Compound; Space group; Functional; Remark; Result; expt.
orthorhombic Ag₄YZr; Cmmm; hybrid DFT (HSE06); doubtful: it includes the strain energy of another functional's geometry; formation energy from the elements -0.17 eV atom⁻¹; -
Hf3N4; C2/m; DFT (r2SCAN); -; incompressibility 215 GPa; Hf3N4 (I-43d): bulk modulus 227 GPa (powder, compression measurements)